Ag-Al compound Ag₃Al₄ (space group R3̄m) by DFT-r2SCAN → average volume per atom 16.5 Å³/atom
barium tantalum niobium oxide Ba₃TaNb₄O₁₅ (space group P4/mbm) by DFT-r2SCAN → average volume per atom 13.9 Å³/atom
SrB₄O₇ (space group Pmn2₁) by r²SCAN0 → average volume per atom 8.2 Å³/atom [lab value: volume = 8.37 Å³/atom (diffraction)]
barium titanium oxide Ba₄TiO₆ (space group R3̄c) by DFT-r2SCAN → average volume per atom 17.5 Å³/atom
tungsten molybdenum sulfide W₃MoS₈ (space group P6̄m2) by rev-vdW-DF2 → average volume per atom 18.0 Å³/atom
thallium holmium telluride TlHoTe₂ (space group R3̄m) by DFT-r2SCAN → average volume per atom 34.5 Å³/atom
Nb5GeB2 (space group I4/mcm) by DFT-r2SCAN → average volume per atom 14.4 Å³/atom
BaY₂Si₂O₇F₂ (space group P1̄) by DFT-r2SCAN → average volume per atom 13.4 Å³/atom [lab value: volume = 13.37 Å³/atom (293 K, diffraction)]
LiNbB4 (space group P6/mmm) by DFT-r2SCAN → average volume per atom 9.3 Å³/atom
manganese oxide Mn₄O₇ (space group P1̄) by DFT-r2SCAN → average volume per atom 10.0 Å³/atom
silver oxide Ag₂O₃ (space group Fdd2) by DFT-HSE06 → average volume per atom 12.7 Å³/atom [lab value: volume = 12.36 Å³/atom (diffraction)]
Mg₂GeSiN₄ (space group Pmn2₁) by DFT-r2SCAN → average volume per atom 11.1 Å³/atom
SrNiTeO₆ (space group P312) by r²SCAN+rVV10 → average volume per atom 13.0 Å³/atom
strontium zirconium selenide SrZrSe₃ (space group Pnma) by DFT-r2SCAN → average volume per atom 26.2 Å³/atom
double perovskite Ba₂NiMoO₆ (space group Fm3̄m) by r²SCAN+U → average volume per atom 13.1 Å³/atom [lab value: volume = 13.03 Å³/atom (diffraction)]
titanium tin oxide TiSn₃O₈ (space group Immm) by r²SCAN+rVV10 → average volume per atom 11.6 Å³/atom